| crystal | symmetry | system | functional | remark | result | expt. |
|---|---|---|---|---|---|---|
| AsSb | Fm-3m, No. 225 | - | vdW-DF3-opt1 | doubtful: the k-mesh, or the interpolation on it, may be too coarse | average DOS within approximately ±0.2 eV of the Fermi level 0.301 states/eV per atom; Fermi velocity averaged over the Fermi surface 7.279 10⁵ m/s | - |
| HfWMn4 | F-43m, No. 216 | +3% [111] uniaxial strain | OFR2 | doubtful: the average over energy may be far from the value at the Fermi level itself, and can even change the other way | average DOS within approximately ±0.2 eV of the Fermi level 1.571 states/eV per atom | - |
| ordered Hf0.5Zr0.5Co2 | F-43m, No. 216 | - | optB86b-vdW | - | average DOS within approximately ±0.2 eV of the Fermi level 1.303 states/eV per atom | - |
| Ti4CrN5 | I4/mmm, No. 139 | - | r2SCAN meta-GGA | - | average DOS within approximately ±0.2 eV of the Fermi level 0.357 states/eV per atom; spin polarization near the Fermi level -11.36 %; largest on-site spin moment 2.664 Bohr magnetons | - |
| L10 NiFe | P4/mmm, No. 123 | [001], [110] shear strain component = +6.75% | r2SCAN meta-GGA | - | average DOS within approximately ±0.2 eV of the Fermi level 0.604 states/eV per atom; Fermi velocity averaged over the Fermi surface 5.185 10⁵ m/s; spin polarization near the Fermi level -56.06 %; largest on-site spin moment 2.959 Bohr magnetons; E_strained − E_unstrained 18.31 meV per atom; tangential stress 7.979 GPa | unstrained Fe0.5Ni0.5 (alloy, Fm-3m): ordered moment = 2.6 μB (for Fe, neutron diffraction and magnetometry) |
| FeNbF6 | Fm-3m, No. 225 | P = 4.5 GPa | rVV10 | - | average DOS within approximately ±0.2 eV of the Fermi level 0.602 states/eV per atom; spin polarization near the Fermi level -100 %; largest on-site spin moment 3.459 Bohr magnetons | - |
| Ti2Al2C3 | C2/m, No. 12 | [001], [010] shear strain component = +4.5% | MS-PBEl | - | average DOS within approximately ±0.2 eV of the Fermi level 0.334 states/eV per atom | - |
| Fe2AlB2 MAB phase | - | (001) in-plane biaxial strain of +1.6% | DFT (PBEsol) | - | average DOS within approximately ±0.2 eV of the Fermi level 0.560 states/eV per atom; spin polarization near the Fermi level -11.03 %; largest on-site spin moment 1.141 Bohr magnetons; E_strained − E_unstrained 6.498 meV per atom; average in-plane stress (tensile positive) 7.038 GPa | unstrained Fe2AlB2 (Cmmm): ordered moment = 1.22 μB (for Fe, 5 K, SQUID saturation magnetization per Fe atom) |
| ScZrNi4Al2 | P-6m2, No. 187 | - | DFT (PBEsol) | - | average DOS within approximately ±0.2 eV of the Fermi level 0.761 states/eV per atom; G_H 55.26 GPa; Young's modulus E in the Hill approximation 147.2 GPa; C11 229.6 GPa; C12 117.3 GPa; C13 103.0 GPa | - |
| Y4IrSe3 | Cmmm, No. 65 | cell parameters taken from Y4IrS3 | r2SCAN meta-GGA | - | average DOS within approximately ±0.2 eV of the Fermi level 0.589 states/eV per atom | - |
| HfRh5 | Cmmm, No. 65 | (100) in-plane biaxial strain of -1.5% | MS-PBEl | - | average DOS within approximately ±0.2 eV of the Fermi level 1.033 states/eV per atom | - |
| Mo5Co3Ni2 | Cm, No. 8 | P = 10 GPa | vdW-DF2 | - | average DOS within approximately ±0.2 eV of the Fermi level 1.098 states/eV per atom | - |
| IrCoIn2 | P4/mmm, No. 123 | - | DFT (PBEsol) | - | average DOS within approximately ±0.2 eV of the Fermi level 0.388 states/eV per atom; Fermi velocity averaged over the Fermi surface 4.835 10⁵ m/s; spin polarization near the Fermi level 16.36 %; largest on-site spin moment 0.620 Bohr magnetons | - |
| Sc3AuIn2 | P4/mmm, No. 123 | - | DFT-LDA | - | average DOS within approximately ±0.2 eV of the Fermi level 0.972 states/eV per atom | - |
| V2Ir3Zn | P4/mmm | at 3 GPa | PBEsol+SOC | - | average DOS within approximately ±0.2 eV of the Fermi level 0.919 states/eV per atom | - |
| HfZrNbN3 | P3m1, No. 156 | - | HSE06 hybrid DFT | - | average DOS within approximately ±0.2 eV of the Fermi level 0.279 states/eV per atom | - |
| SnPtS2Te2 | P2/m | -2.4% biaxial strain in the (001) plane | SCAN | - | average DOS within approximately ±0.2 eV of the Fermi level 0.206 states/eV per atom | - |
| B2 CoFe | Pm-3m, No. 221 | (110) in-plane biaxial strain of +4.5% | BEEF-vdW | - | average DOS within approximately ±0.2 eV of the Fermi level 0.735 states/eV per atom; Fermi velocity averaged over the Fermi surface 3.846 10⁵ m/s; spin polarization near the Fermi level -60.06 %; largest on-site spin moment 2.866 Bohr magnetons; magneto-crystalline anisotropy energy per atom (positive values indicate an easy axis) -0.059 meV per atom; magnetocrystalline anisotropy constant K (K > 0 for an easy axis) -0.776 MJ/m³ | unstrained Fe0.5Co0.5 (alloy): magnetic anisotropy constant = -0.0068 MJ/m³ (293 K, K1); unstrained CoFe (Pm-3m): ordered moment = 2.9 μB (for Fe) |
| Cu2TeSe6 | P-31m, No. 162 | cell parameters taken from Pd2TeSe6 | HSE06 hybrid DFT | doubtful | average DOS within approximately ±0.2 eV of the Fermi level 0.536 states/eV per atom | - |
| PtAgCu2 | P2/m | - | HSE06 hybrid DFT | - | average DOS within approximately ±0.2 eV of the Fermi level 0.227 states/eV per atom; Fermi velocity averaged over the Fermi surface 10.77 10⁵ m/s | - |
| B2AsN | R3m | - | r2SCAN+SOC | - | average DOS within approximately ±0.2 eV of the Fermi level 0.036 states/eV per atom | - |
| Ru2Al3 | I4/mmm, No. 139 | (001) in-plane biaxial strain of -1.5% | revTPSS | - | average DOS within approximately ±0.2 eV of the Fermi level 0.280 states/eV per atom | - |
| alpha-iron | - | -0.8% [111] uniaxial strain | DFT (PBEsol) | - | average DOS within approximately ±0.2 eV of the Fermi level 0.951 states/eV per atom; Fermi velocity averaged over the Fermi surface 4.184 10⁵ m/s; spin polarization near the Fermi level 43.51 %; largest on-site spin moment 2.066 Bohr magnetons; magneto-crystalline anisotropy energy per atom (positive values indicate an easy axis) -0.003 meV per atom; magnetocrystalline anisotropy constant K (K > 0 for an easy axis) -0.047 MJ/m³ | unstrained Fe (bcc, Im-3m): ordered moment = 2.2 μB (for Fe, 0 K, neutron diffraction); unstrained Fe (α, Im-3m): magnetic anisotropy constant = 0.048 MJ/m³ |
| Fe3Co4Mn3 | P3m1, No. 156 | cell parameters taken from Fe3Co4Pd3 | optB86b-vdW | - | average DOS within approximately ±0.2 eV of the Fermi level 1.507 states/eV per atom; spin polarization near the Fermi level -51.03 %; largest on-site spin moment 3.120 Bohr magnetons | - |